crystal, space group, system, functional, remark, result, experimental value
CdI2-type hafnium disulfide, -, (0001) in-plane biaxial strain of +3%, LDA, -, average high-frequency dielectric constant 8.920; long-wavelength refractive index n∞ averaged over polarisation directions 2.987, "unstrained HfS2 (CdI2 type, P-3m1): electronic permittivity = 5.3 (in the basal plane, 298 K, infrared reflectance); unstrained HfS2 (P-3m1): refractive index = 2.49"
monoclinic LaLuTa2O8, No. 3, using the YLuTa2O8 cell parameters, mBJ, -, hole effective mass mh* harmonically averaged over directions 2.721 mₑ, -
Mo2S3Se, Pmn21, -, PBE+D3(BJ), -, formation enthalpy -0.93 eV/atom, -
trigonal ZrTiS3Se, No. 156, -, SevenNet-0 (machine-learned potential), doubtful: it includes the strain energy of another functional's geometry, formation enthalpy -1.33 eV/atom, -
tetragonal ScZnAlC2, No. 115, under 3 GPa pressure, PBE0, -, computed bandgap energy 2.15 eV, -
orthorhombic Pt2InBi, No. 31, -, r2SCAN, -, DOS within ~0.2 eV of EF 0.455 states/eV per atom, -
monoclinic HfNb2TiC4, No. 12, -, PBEsol, -, formation enthalpy -0.82 eV/atom, -
orthorhombic Al3B3N4P2, No. 38, -, PBE+D3(BJ), -, lattice constant a 6.284 angstrom; b 3.057 angstrom; unit cell dimension c 16.19 angstrom; D_calc 2.470 g/cm3; mean nearest-neighbor separation 1.620 angstrom, -
monoclinic BeHgZn2Te4, No. 6, -, HSE06@PBE, -, computed bandgap energy 1.70 eV, -
monoclinic TaNbO5, No. 10, -, PBEsol, -, formation enthalpy -2.79 eV/atom, -
GaAlPAs, R3m, -, HSE06@PBE, -, computed bandgap energy 1.93 eV, -
NaCl-type tin arsenide, -, -, LDA, -, average volume per atom 22.7 A^3/atom, -
trigonal GaAl2B3P6, No. 156, -, MACE-MPA-0 (machine-learned potential), -, bulk modulus K 87 GPa, -
trigonal TiMoS2Se2, No. 156, -, GFN1-xTB (tight binding), doubtful: it relaxed to a cell whose proportions differ from the given one's by over 8%, DOS within ~0.4 eV of EF 0.470 states/eV per atom, -
orthorhombic tantala, No. 25, "ε = +1.6% along [010], all other strain components zero", PET-OMat-S+D3(BJ) (machine-learned potential), -, energy difference ΔE with respect to the unstrained lattice 2.674 meV per atom; stress along the uniaxial loading direction (positive for tension) 4.098 GPa, -
tetragonal Mg2SnSiN4, No. 82, (100) in-plane biaxial strain of -1.5%, MACE-MPA-0+D3(BJ) (machine-learned potential), -, average volume per atom 12.1 A^3/atom, -
TaWMo2, P2/m, -2% biaxial strain in the (001) plane, EAM (force field), -, energy difference ΔE with respect to the unstrained lattice 18.55 meV per atom; mean in-plane stress σ∥ (positive = tensile) -9.287 GPa, -
tetragonal ordered Mg0.5Zn0.5O, No. 123, -1.5% uniaxial strain parallel to [100], HSE06@PBE, -, "computed direct gap Eg,dir 4.572 eV", "Mg0.5Zn0.5O (alloy, P63mc): band gap = 4.5 eV (film)"
monoclinic ordered Mg0.375Zn0.625Te, No. 6, -, PET-MAD-S 1.6 (machine-learned potential), -, bulk modulus K 42 GPa, -
HfSnTe4, I-4, -1.2% biaxial strain in the (001) plane, CHGNet 0.3.0 (machine-learned potential), -, energy difference ΔE with respect to the unstrained lattice 0.533 meV per atom; mean in-plane stress σ∥ (positive = tensile) -0.175 GPa, -
tetragonal Sc2TaVO8, No. 82, "ε_biax = +3% in the (001) plane, all other strains zero", PBE0+D3(BJ)-ATM, -, computed bandgap energy 4.78 eV, -
monoclinic In5N2P3, No. 8, -, r2SCAN, -, shortest center-to-vertex distance in the P coordination polyhedron 2.479 angstrom; longest P bond length in the first coordination shell 2.554 angstrom, -
monoclinic ordered Sc0.5In0.5N, No. 12, -0.8% uniaxial strain parallel to [001], PBE, -, longest Sc bond length in the first coordination shell 2.312 angstrom; average lateral strain 0.198 %, -
tetragonal Cu2GaTlS4, No. 82, -, MACE-MPA-0+D3(BJ) (machine-learned potential), -, frequency of the lowest Γ-point optical mode (negative values denote imaginary frequencies) 65.67 1/cm, -
tetragonal ordered Hf0.5Zr0.5O2, No. 115, (001) in-plane biaxial strain of +0.8%, LDA, -, energy difference ΔE with respect to the unstrained lattice 2.638 meV per atom; mean in-plane stress σ∥ (positive = tensile) 4.857 GPa, -
cubic perovskite yttrium orthoaluminate, No. 221, -, PBE, -, lattice constant a 3.713 angstrom; D_calc 5.316 g/cm3; mean nearest-neighbor separation 2.010 angstrom; shortest interatomic distance involving Al 1.857 angstrom, "YAlO3 (perovskite, Pnma): density = 5.35 g/cm³ (from unit-cell volume)"
tetragonal LiAgSe, No. 129, (001) in-plane biaxial strain of +1%, PBE, -, energy difference ΔE with respect to the unstrained lattice 0.817 meV per atom; mean in-plane stress σ∥ (positive = tensile) 0.712 GPa, -
tetragonal Nb2MnB2, No. 127, FM spin arrangement, PBEsol, -, net spin moment 0.08 Bohr magnetons per atom, -
InGa3Al2N6, P3m1, -, PBE, doubtful: it includes the strain energy of another functional's geometry, formation enthalpy -0.65 eV/atom, -
RuNi3Si8, C2/m, -, PET-OMat-S (machine-learned potential), without LO-TO splitting, highest phonon wavenumber at q = 0 (without LO–TO splitting) 387 1/cm, -
tetragonal ScPb2NbO6, No. 123, -, optB86b-vdW, doubtful, conduction-band effective mass 0.43 mₑ, -
CsCl-type YZn, -, -, r2SCAN, without LO-TO splitting, highest phonon wavenumber at q = 0 (without LO–TO splitting) 148 1/cm, -